Crystal  Symmetry  System  expt.  Theory  Remark  Result
VCrGaC  P63mc  -  -  PBEsol  -  density of states within about 0.2 eV of the Fermi level 0.745 states/eV per atom
Ti8Fe6IrPt  I4/mmm  -1% (110) biaxial strain  -  r2SCAN  -  lattice constant a 4.149 Å; lattice constant c 24.47 Å; density 8.714 g/cm³; mean distance to the nearest neighbour 2.547 Å; shortest distance from Fe to its first shell of neighbours 2.517 Å; longest distance from Fe to its first shell of neighbours 2.563 Å
Na2TiWN4  I-4  -  -  r2SCAN  -  volume 14.7 Å³ per atom
Nb4W2CoPt  R-3m  -  -  r2SCAN  -  net magnetic moment 0.13 μB per atom
Pb3Zn2STe4  R3m  -  -  HSE06  -  calculated smallest direct gap 1.404 eV
HfZr2Pt4Ge4  Immm  at p = 4 GPa  -  r2SCAN  -  volume 16.8 Å³ per atom
ZrPd5Ga  P4/mmm  -2% uniaxial strain along [001]  -  r2SCAN  -  mean transverse strain 0.758 %
Pt2Li3  I4/mmm  -  -  MACE-MPA-0 (machine-learned potential)  doubtful: it relaxed to a cell whose proportions differ from the given one's by over 8%  formation energy -0.50 eV per atom
Sc2TiN3  Cmmm  -  -  r2SCAN  -  volume 10.7 Å³ per atom
Cu3CS4  I-42m  uniaxial strain ε = +1% along [001]  -  PBEsol  -  energy relative to the unstrained cell 0.377 meV/atom; uniaxial stress, positive in tension 0.743 GPa
Nb6FeRu  Pm-3  -  -  PET-OMat-S (machine-learned potential)  -  shear modulus (Hill average) 71.96 GPa; Young's modulus (Hill average) 192.4 GPa; elastic constant C11 349.4 GPa; elastic constant C12 119.8 GPa; elastic constant C44 52.14 GPa; Poisson's ratio (Hill average) 0.337
SrAgAs  Immm  -  SrAgAs (P63/mmc): volume = 24.55 Å³/atom (diffraction)  PBEsol  -  volume 24.4 Å³ per atom